Experiment gives CuGaS2 (I-42d) a highest zone-centre phonon of 372 cm⁻¹ (chalcopyrite, Raman spectroscopy).
Q: What does DFT-HSE06 give for chalcopyrite CuGaS2 (space group I-42d) (remark: without LO-TO splitting)?
A: The maximum zone-center phonon frequency (no LO-TO splitting) is 364 cm⁻¹.

Task: estimate the DFT-r2SCAN result for LiAg₂Cu₂ (space group Cmcm) (remark: doubtful: the cell and its end members may not have kept one structure).
Answer: energy of mixing ΔE_mix (reference states: Ag₃Cu₂ and Li₃Cu₂, both in space group I4/mmm) -81.38 meV atom⁻¹

Q: What does DFT-r2SCAN give for LiCuGa2Se4 (space group I-4)?
A: The computed bandgap is 1.36 eV.

Q: What does DFT-r2SCAN give for Ag2Ni3In (space group R-3m) (on the lattice of Mg2Ni3In)?
A: The ρ(300 K) is 24.3 μΩ cm.

Task: estimate the BLYP result for BaSrZnTeO₆ (space group Cm).
Answer: ΔEf -2.01 eV per atom

Task: estimate the WC result for ZrAuAl (space group F4̄3m) (+1% biaxial strain in the (001) plane).
Answer: cell volume per atom 20.7 A^3/atom

Q: What does vdW-DF2 give for SrSnTeO₆ (space group P312)?
A: The cell volume per atom is 15.7 A^3/atom.

Task: estimate the DFT-PBEsol result for CuGe₂Te₃ (space group Imm2).
Answer: density 6.913 g/cm3, mean distance to the closest neighbouring atom 2.693 Å, cell parameter a 3.976 Å, length of lattice vector b 11.98 Å, c 5.964 Å and average Cu-site bond length (6 nearest neighbors) 2.805 Å